Computed values

| Crystal | Symmetry | Case | measured | Theory | Result |
|---|---|---|---|---|---|
| Cs<sub>2</sub>CuTaSe<sub>4</sub> | C2, #5 | - | - | HSE06 hybrid DFT | calculated band gap 2.69 eV |
| Rb<sub>3</sub>BAs<sub>2</sub> | C2/c, #15 | - | - | DFT (PBE) | calculated band gap 1.29 eV |
| CsNaPtP2 | Cmcm | - | - | HSE06 hybrid DFT | calculated least direct gap 1.15 eV |
| NbON | Pmmn | - | NbON (P21/c): optical gap 2.1 eV (at an unstated temperature, on a film) | r2SCAN+D3 | calculated band gap 1.36 eV |
| GdYSe2S | Cmcm | - | - | r2SCAN+rVV10 | bulk modulus 76 GPa |
| Cs<sub>2</sub>S<sub>2</sub> | Immm, #71 | - | volume 43.97 Å³/atom (diffraction) | r2SCAN meta-GGA | volume 43.1 Å³/atom |
| KBiTe2 | R-3m | - | - | DFT (PBE) | net magnetic moment 0.00 μB/atom |
| GeTa4O12 | I-4 | temperature: 1200 | - | PET-MAD corrected by r2SCAN, by classical dynamics at 300 K | linear thermal expansion at 300 K in dynamics under a potential corrected by DFT 4.2 10⁻⁶/K |
| TaNi<sub>2</sub>Zn | Fm-3m, #225 | - | - | r2SCAN meta-GGA | shear modulus 57 GPa; Young's modulus 158 GPa |
| Ba<sub>4</sub>SbI<sub>5</sub> | Immm, #71 | - | - | r2SCAN+rVV10 | mass that the first step gives off as I 9.7 % |
| MnO | Pmn2<sub>1</sub>, #31 | - | MnO (Fm-3m): volume 10.96 Å³/atom (diffraction) | r2SCAN+U | volume 13.5 Å³/atom |
| LuHfSbO6 | P321 | - | - | r2SCANh | calculated band gap 5.38 eV |
| CsTiF<sub>4</sub> | P4/mmm, #123 | - | - | r2SCAN+U | calculated band gap 2.13 eV |
| Ta<sub>2</sub>Fe<sub>3</sub>Co | P6<sub>3</sub>/mmc, #194 | - | - | DFT (PBE) | anisotropy field in PBE 7.6 T; magnetic hardness κ in PBE 2.29; bound on the energy product in PBE 103 kJ/m³; magnetisation μ0M in PBE 0.72 T |
| KFe<sub>2</sub>SbO<sub>5</sub> | R3, #146 | - | - | r2SCAN+U | volume 15.4 Å³/atom |
| La<sub>2</sub>PtH<sub>4</sub>O<sub>2</sub> | Fmmm, #69 | - | - | r2SCAN meta-GGA | net magnetic moment 0.00 μB/atom |
| K2BeC4 | I-42d | - | - | DD-r2SCANH | calculated band gap 6.26 eV |
| La<sub>6</sub>Co<sub>13</sub>Sb | I4/mcm, #140 | - | - | r2SCAN meta-GGA | largest atomic moment 1.89 μB; magnetisation 0.63 T; size of the spin polarisation at Fermi level 40 %; lead of parallel spins over the best other order 13 meV per magnetic atom |
| LaAuBiSb | P4/nmm, #129 | - | - | r2SCAN meta-GGA | density 10.07 g/cm³; energy above competing phases 57 meV/atom; cohesive energy 3.86 eV/atom; states at Fermi level 0.20 per eV per atom |
| Fe(SeO4)F | C2/c | - | - | r2SCAN meta-GGA | net magnetic moment 0.00 μB/atom |
| K<sub>2</sub>Zn<sub>3</sub>SiAs<sub>4</sub> | C222, #21 | - | - | HSE06 hybrid DFT | net magnetic moment 0.00 μB/atom |
| CaLa<sub>2</sub>Se<sub>4</sub> | P4/mmm, #123 | - | - | HSE06 hybrid DFT | calculated band gap 0.46 eV |
| cubic CrNiAgF6 | F-43m, No. 216 | - | - | r2SCAN+U | largest atomic moment 2.44 μB; magnetisation 0.49 T; lead of parallel spins over the best other order 13 meV per magnetic atom |
| K<sub>3</sub>InBr<sub>4</sub> | I4/mmm, #139 | - | - | r2SCAN+rVV10 | net magnetic moment 0.00 μB/atom |